scandium chromium oxide ScCrO3 in Pnma, no. 62, transition: Néel | r2SCAN fit to orders, Monte Carlo | Néel temperature by the fit to orders 61 K; vs measured: Néel temperature 73 K (by magnetic susceptibility and heat capacity)